TaPbSe₂ (space group P6̄m2) by PET-MAD-S 1.6 (machine-learned potential) => average volume per atom 24.8 Å^3/atom; vs experiment: volume = 23.96 Å³/atom (diffraction)
tetragonal lead titanate by GW (G₀W₀@LDA) => calculated band gap E_g 3.52 eV
ScInGa2O6 (space group P-3m1) by SevenNet-l3i5 (machine-learned potential) => enthalpy of formation -2.20 eV atom⁻¹
ReMoS₄, free-standing 2D crystal, +1.6% in-plane uniaxial strain perpendicular to the shortest lattice vector by PBEsol => lattice parameter a 3.075 Å, b 5.543 Å, mean NN distance 2.380 Å, thickness between the outermost atoms 3.277 Å, shortest center-to-vertex distance in the Mo coordination polyhedron 2.387 Å, maximum distance from Mo to its first-shell neighbors 2.454 Å
Li4RhH4 (space group I4/m) by optB88-vdW => density of states within about 0.2 eV of the Fermi energy 0.137 states/eV per atom
ordered InP₀.₅Sb₀.₅ (space group P4̄m2) by PBEsol (remark: without LO-TO splitting) => highest optical phonon frequency at Γ 213 cm-1
indium niobate (InNbO₄) (space group Cmmm) by r2SCAN (remark: doubtful: it includes the strain energy of another functional's geometry) => enthalpy of formation -2.50 eV atom⁻¹
ordered Ge₀.₅Si₂.₅N₄ (space group Pm), biaxial ε_∥ = -1.2%, (010) plane by PBEsol => conduction-band effective mass 0.49 m₀
ZnSiN2 (space group P3m1), +3.6% biaxial strain in the (0001) plane, other dimensions held by r2SCAN => calculated lowest direct bandgap 0.589 eV
Hg₄As (space group R3̄m) by PBE => enthalpy of formation 0.21 eV atom⁻¹
In2Al3Bi5 (space group R3m) by PBE => mass density 6.291 g/cc, mean NN distance 2.815 Å, lattice parameter a 4.662 Å, unit-cell edge length c 57.03 Å, avg. NN distance at the Bi site (4 neighbors) 2.855 Å
ZrNb₂IrSi₄ (space group Pm) by PBEsol => average volume per atom 15.3 Å^3/atom
SnWSeTe₃ (space group P3m1), at 2 gigapascals by r2SCAN => calculated band gap E_g 0.00 eV
γ-copper(I) iodide by r2SCAN => calculated band gap E_g 1.68 eV; vs experiment: band gap = 3.12 eV
Pt2Ni3Cu5 (space group C2/m), -1.5% uniaxial strain along [100] by PBE (remark: doubtful) => density of states within about 0.2 eV of the Fermi energy 0.645 states/eV per atom
Al3B5As8 (space group Pm) by PBE+D3(BJ) => lattice parameter a 6.191 Å, b 3.293 Å, unit-cell edge length c 12.77 Å, mass density 4.706 g/cc, mean NN distance 2.076 Å, lattice angle β of the conventional cell 95.57 °